* intermetallic Pd₂CuAu (P4/mmm, #123): r2SCAN meta-GGA shear modulus G 47.1 GPa, Young modulus 129 GPa, Poisson's coefficient ν 0.37, ρ 13.3 g/cm^3, incompressibility K 170 GPa, universal elastic anisotropy (AU) 1.2
* intermetallic CaLa₃Mg₄ (Pmmm, #47): r2SCAN meta-GGA shear modulus G 19.8 GPa, Young modulus 49.1 GPa, Poisson's coefficient ν 0.24, ρ 3.64 g/cm^3, incompressibility K 31.7 GPa, universal elastic anisotropy (AU) 2.6
* intermetallic Y₃NiZn₂Al₃ (P6̄2m, #189): r2SCAN meta-GGA shear modulus G 51.2 GPa, Young modulus 128 GPa, Poisson's coefficient ν 0.25, ρ 5.08 g/cm^3, incompressibility K 84.6 GPa, universal elastic anisotropy (AU) 1.2
* paramontroseite VO₂ (Pnma, #62): r2SCAN+U shear modulus G 72.6 GPa, Young modulus 187 GPa, Poisson's coefficient ν 0.29, ρ 4.27 g/cm^3, incompressibility K 122 GPa, universal elastic anisotropy (AU) 1.8; vs expt.: density = 4 g/cm³ (paramontroseite, orthorhombic); VO2 (monoclinic M1, P21/c): bulk modulus = 194 GPa (single crystal, 300 K, single-crystal XRD equation of state)
* YRh₃C (yttrium rhodium carbide) (Pm3̄m, #221): r2SCAN meta-GGA shear modulus G 82.2 GPa, Young modulus 218 GPa, Poisson's coefficient ν 0.33, ρ 9.51 g/cm^3, incompressibility K 213 GPa, universal elastic anisotropy (AU) 0.00
* BaPdCuSi₂ (barium palladium copper silicide) (I4̄m2, #119): r2SCAN meta-GGA shear modulus G 30.1 GPa, Young modulus 78.5 GPa, Poisson's coefficient ν 0.30, ρ 6.19 g/cm^3, incompressibility K 54.4 GPa, universal elastic anisotropy (AU) 4.3
* BaCr₂Se₄ (barium chromium selenide) (Pmmn, #59): r2SCAN+rVV10 shear modulus G 25.7 GPa, Young modulus 66.4 GPa, Poisson's coefficient ν 0.29, ρ 5.14 g/cm^3, incompressibility K 52.8 GPa, universal elastic anisotropy (AU) 0.55
* HfNiBC (P4/nmm, #129): r2SCAN meta-GGA shear modulus G 123 GPa, Young modulus 314 GPa, Poisson's coefficient ν 0.28, ρ 10.4 g/cm^3, incompressibility K 237 GPa, universal elastic anisotropy (AU) 0.43
* Ti5AlSb2 (I4/mcm): r2SCAN meta-GGA shear modulus G 72.1 GPa, Young modulus 181 GPa, Poisson's coefficient ν 0.26, ρ 5.95 g/cm^3, incompressibility K 124 GPa, universal elastic anisotropy (AU) 0.16
* intermetallic Ca₃AgZn (P2₁/m, #11): r2SCAN meta-GGA shear modulus G 12.6 GPa, Young modulus 33.3 GPa, Poisson's coefficient ν 0.32, ρ 3.34 g/cm^3, incompressibility K 30.2 GPa, universal elastic anisotropy (AU) 1.2
* AgCr₄SnSe₈ (silver chromium tin selenide) (F4̄3m, #216): r2SCAN meta-GGA shear modulus G 21.2 GPa, Young modulus 57.4 GPa, Poisson's coefficient ν 0.36, ρ 5.55 g/cm^3, incompressibility K 67.0 GPa, universal elastic anisotropy (AU) 0.45
* Sr₂PO₃N (Pnma, #62): r2SCAN meta-GGA shear modulus G 41.7 GPa, Young modulus 108 GPa, Poisson's coefficient ν 0.30, ρ 4.56 g/cm^3, incompressibility K 88.1 GPa, universal elastic anisotropy (AU) 1.4